| compound | space group | system | method | remark | result | measured |
|---|---|---|---|---|---|---|
| Ag | - | (111) film, about 7 Å thick | WC | doubtful | D(E) averaged from about 0.2 eV below to about 0.2 eV above EF 0.310 states/eV per atom | - |
| Ti2S2Se | P-3m1 | sheet, 2 layers | PBEsol | doubtful | D(E) averaged from about 0.2 eV below to about 0.2 eV above EF 0.670 states/eV per atom | - |
| orthorhombic AlN3Sc2 | Immm, no. 71 | - | r2SCAN | - | reciprocal of the direction-averaged inverse hole effective mass 0.404 m_e; arithmetic mean of the Voigt and Reuss shear moduli 163.1 GPa; VRH Young's modulus 394.1 GPa; polycrystalline Poisson's ratio ν (Hill average) 0.208; aggregate compressional wave velocity VP 10.24 km/s; polycrystalline shear wave velocity 6.217 km/s | - |
| tetragonal AlLi | I41/amd, no. 141 | Li-site Ga, -0.75% biaxial strain in the (001) plane, 1/16 doping | PBEsol | - | substitution energy 0.65 eV | - |
| orthorhombic Pd4Pt2Si3 | Amm2, no. 38 | Pd-site Au (site 1 of 3), site fraction 1/16 | PBEsol | - | D(E) averaged from about 0.4 eV below to about 0.4 eV above EF 0.168 states/eV per atom | - |
| monoclinic BiS2Se2Ta | Cm, no. 8 | nanosheet, 2L | PBE+D3(BJ) | - | E_vac − EF 5.53 eV | - |
| rhombohedral BiI3 | - | - | HSE06@PBE | - | calculated direct gap Eg,dir 3.064 eV | smallest direct gap = 1.96 eV (single crystal, spectroscopic ellipsometry) |
| orthorhombic GeMgN2 | Pna21, no. 33 | (1 0 0) surface, 5.6 Å thick film | LDA | - | conduction band minimum below the vacuum level 3.63 eV | - |
| orthorhombic Cs2Pd2PtS4 | Fmmm, no. 69 | - | LDA | - | calculated band gap 1.27 eV | - |
| rhombohedral CNTi2 | R-3m, no. 166 | (10-10) surface, 5.2 Å thick film | rev-vdW-DF2 | doubtful: it includes the strain energy of another functional's geometry | specific surface energy 3.97 J/m² | - |
| orthorhombic ordered Si0.5Ge0.4Sn0.1 | Imm2, no. 44 | neutral missing Si atom (site 4 of 5), 50-atom supercell | r2SCAN | - | average outward relaxation of the first-neighbor shell around the defect -0.604 Å; displacement d_max of the most displaced host atom 2.427 Å | - |
| cubic Au | Fm-3m, no. 225 | (1 1 1) surface, 21.6 Å thick film | PBE | - | E_vac − EF 5.18 eV | work function = 5.3 eV (single crystal, (111) face) |
| monoclinic CGeSi4 | Cm, no. 8 | - | PET-MAD-S 1.6 (machine-learned potential) | - | average volume per atom 16.7 Å³ per atom | - |
| monoclinic HfPtS4 | P2/m, no. 10 | nanosheet, 2L | r²SCAN+D3(BJ) | doubtful: the cells may differ in a second way, such as a distortion that only some of them made, so their differences needn't come from the stated change | me* 0.42 m_e | - |
| tetragonal CdSe2Sn | P4/mmm, no. 123 | Cd-site Al, site fraction 1/8 | PBEsol | - | substitution energy -0.04 eV | - |
| monoclinic CoGe4NiPd2 | Pm, no. 6 | Ge-site Ga (site 1 of 4), doped with 25% gallium | PBEsol | - | D(E) averaged from about 0.4 eV below to about 0.4 eV above EF 0.366 states/eV per atom | - |